Calculated properties

andalusite (Al2SiO5) by PBEsol (remark: doubtful: the differences between the cells may be largely numerical noise or rounding) → effective mass of electrons 0.44 m₀
PtNi2Cd4 (R-3m) by r2SCAN → D_calc 9.538 g cm⁻³, nearest-neighbor distance averaged over all atoms 2.572 Å, lattice parameter a 4.262 Å, unit-cell parameter c 25.30 Å, Cd-site bond distance averaged over the first neighbor shell 2.855 Å
MgLaNi2Bi2 (P-3m1) by HSE06 → theoretical band gap 0.00 eV
ordered Ge0.5Sn0.5S0.25Te0.75 (P4/mmm) by PBEsol → average volume per atom 26.8 Å³/atom
C3H6N8O6 (P-1) by PBEsol+D3(BJ) (remark: doubtful) → direction-averaged hole mass m_h (harmonic mean) 3.674 m₀
rock-salt CdS (Fm-3m), +2.4% biaxial strain in the (111) plane by SCAN+rVV10 → average volume per atom 20.6 Å³/atom [measured: unstrained CdS (F-43m): volume 24.81 Å³/atom (diffraction)]
BaTiS3 (Pm-3m) by RPA@r2SCAN → ΔE_f -1.91 eV atom⁻¹
ZrTaNb (P3m1), -1.2% biaxial strain in the (0001) plane by r2SCAN → mean density of states in a window of roughly ±0.2 eV centred on E_F 1.273 states/eV per atom, mean Fermi speed 3.007 10⁵ m/s, elastic strain energy 4.181 meV/atom, average of the two in-plane principal stresses (tension taken as positive) -2.755 GPa
CaInBr3 (R3m) by PET-OMAD-S (machine-learned potential) → bulk modulus B_0 17 GPa
TaMnPd6 (P4/mmm), at 10 GPa by HSE06 → elastic stiffness c13 181.8 GPa, elastic stiffness c33 321.8 GPa, elastic stiffness c44 132.3 GPa, maximum local spin moment 4.488 μB, ν (Hill average) 0.302, polycrystalline P-wave velocity 5.429 km s⁻¹
K2CdSnI6 (R3), +2% biaxial strain in the (0001) plane by r2SCAN → average volume per atom 43.4 Å³/atom
Pt2CuAl4 (C2/m), on the lattice of Ni2CuAl4 by rev-vdW-DF2 → mean density of states in a window of roughly ±0.2 eV centred on E_F 0.277 states/eV per atom
Cr3Si-type Mo3Sn by SOGGA → mean density of states in a window of roughly ±0.2 eV centred on E_F 0.540 states/eV per atom, isotropic shear modulus μ (Hill approximation) 117.3 GPa, Young's modulus E in the Hill approximation 302.9 GPa, elastic stiffness c11 442.9 GPa, elastic stiffness c12 140.4 GPa, elastic stiffness c44 98.94 GPa
SnZrGe2O8 (P-42m) by WC → theoretical band gap 1.20 eV
ordered Hg0.2Cd0.8Se0.4Te0.6 (R3m) by r2SCAN → direction-averaged hole mass m_h (harmonic mean) 0.142 m₀
Ba3LaAu4 (P4/mmm) by HSE06 (remark: doubtful: it includes the strain energy of another functional's geometry) → ΔE_f -0.71 eV atom⁻¹
VMoNi8 (P4/m) by HSEsol → mean density of states in a window of roughly ±0.2 eV centred on E_F 0.567 states/eV per atom
HfAgF6 (P4/mmm), P4/mmm order with 33% unlike pairs by r2SCAN-L (remark: doubtful: it includes the strain energy of another functional's geometry) → energy difference ΔE with respect to the Fm-3m ordered configuration 72.69 meV/atom
YScO4 (Cm), +1% biaxial strain in the (001) plane, other dimensions held by HSE06 → theoretical E_g (direct) 5.535 eV, elastic strain energy 2.457 meV/atom, average of the two in-plane principal stresses (tension taken as positive) 3.851 GPa
BaAgGa2 (Cmcm) by PBEsol → mean density of states in a window of roughly ±0.2 eV centred on E_F 0.463 states/eV per atom
La2Pt4Al3Si (P-4m2) by HSE06 → mean density of states in a window of roughly ±0.2 eV centred on E_F 0.461 states/eV per atom
Rb2CdGeO4 (I-4) by DD-RSH-CAM → theoretical band gap 5.82 eV
SrYMg4Pt2 (Amm2) by MACE-MPA-0 (machine-learned potential) (remark: without LO-TO splitting) → highest Γ-point phonon frequency 247 cm⁻¹
SrAu2 (P6/mmm) by PBEsol → mean density of states in a window of roughly ±0.2 eV centred on E_F 0.314 states/eV per atom, mean Fermi speed 7.984 10⁵ m/s, isotropic shear modulus μ (Hill approximation) 19.06 GPa, Young's modulus E in the Hill approximation 51.67 GPa, elastic stiffness c11 120.4 GPa, elastic stiffness c12 92.84 GPa